YNbN2 (space group P63/mmc), +4.5% biaxial strain in the (0001) plane by GGA-PBEsol (remark: without LO-TO splitting) → highest zone-center phonon 635 cm⁻¹
NaCl-type GaTe, (001)-plane biaxial strain: +1.5% by GGA-PBEsol (remark: without LO-TO splitting) → highest zone-center phonon 115 cm⁻¹; vs experiment: unstrained GaTe (monoclinic layered, C2/m): highest zone-centre phonon 280 cm⁻¹ (300 K, Raman spectroscopy)
Nb2MoAu2 (space group I4/mmm) by GGA-PBEsol (remark: without LO-TO splitting) → highest zone-center phonon 252 cm⁻¹
AlGaIn2P4 (space group R3m) by GGA-PBEsol (remark: without LO-TO splitting) → highest zone-center phonon 437 cm⁻¹
NbZrGe2Sb2 (space group P4mm), (001)-plane biaxial strain: -3% by HSE (remark: without LO-TO splitting) → highest zone-center phonon 256 cm⁻¹
In6CdZn2Y3 (space group C2/m), +2% [010] uniaxial strain, lateral dimensions fixed by r²SCAN (remark: without LO-TO splitting) → highest zone-center phonon 183 cm⁻¹
ZnTlAlSe3Te (space group P1) by r²SCAN (remark: without LO-TO splitting) → highest zone-center phonon 349 cm⁻¹
Ag4KCsRb2S4 (space group C2/m), (100)-plane biaxial strain: -1% by CHGNet 0.3.0 (machine-learned potential) (remark: without LO-TO splitting) → highest zone-center phonon 207 cm⁻¹
BiNiY (space group P63/mmc) by HSE (remark: without LO-TO splitting) → highest zone-center phonon 201 cm⁻¹
ZnHfN2 (space group R-3m) by HSE (remark: without LO-TO splitting) → highest zone-center phonon 652 cm⁻¹
V2Co3Ni (space group Cmmm), at 2.5 GPa by GGA-PBEsol (remark: without LO-TO splitting) → highest zone-center phonon 317 cm⁻¹
SnCd2SiP4 (space group I-4), (110)-plane biaxial strain: +2.4% by GGA-PBEsol (remark: without LO-TO splitting) → highest zone-center phonon 439 cm⁻¹
ordered GeS0.5Te1.5 (space group Cm), (001)-plane biaxial strain: +1.6% by LDA (remark: doubtful: a label or description may not fit the structure that was computed; without LO-TO splitting) → highest zone-center phonon 367 cm⁻¹
Hf2YN3 (space group I4/mmm) by HSE (remark: without LO-TO splitting) → highest zone-center phonon 525 cm⁻¹
PbSnSeTe (space group P63mc), cell parameters taken from SnCdSeTe by rVV10 (remark: without LO-TO splitting) → highest zone-center phonon 173 cm⁻¹
AuCaP (space group P63/mmc) by SevenNet-l3i5 (machine-learned potential) (remark: without LO-TO splitting) → highest zone-center phonon 238 cm⁻¹
In3MgO (space group Pm-3m) by GGA-PBEsol (remark: without LO-TO splitting) → highest zone-center phonon 140 cm⁻¹
GaNiPt2 (space group P4/mmm), +4.5% [001]/[100] shear strain by GGA-PBEsol (remark: without LO-TO splitting) → highest zone-center phonon 247 cm⁻¹
InTa3 (space group P4/mmm), (100)-plane biaxial strain: -2.4% by HISS+SOC (remark: without LO-TO splitting) → highest zone-center phonon 197 cm⁻¹
Pb3CdSSeTe2 (space group Cm) by PET-MAD-S 1.6 (machine-learned potential) (remark: without LO-TO splitting) → highest zone-center phonon 227 cm⁻¹
TaPt6Si4 (space group P-6m2) by r²SCAN (remark: without LO-TO splitting) → highest zone-center phonon 468 cm⁻¹
Sr2H4SeS3 (space group Cm), -1% uniaxial deformation along [001] by HSE06+D3(BJ) (remark: without LO-TO splitting) → highest zone-center phonon 2715 cm⁻¹
A15 IrV3, -1.5% uniaxial deformation along [001] by r²SCAN (remark: without LO-TO splitting) → highest zone-center phonon 353 cm⁻¹
RuAsSe (space group P21/c), on the lattice of FeAsSe by GGA-PBEsol (remark: without LO-TO splitting) → highest zone-center phonon 381 cm⁻¹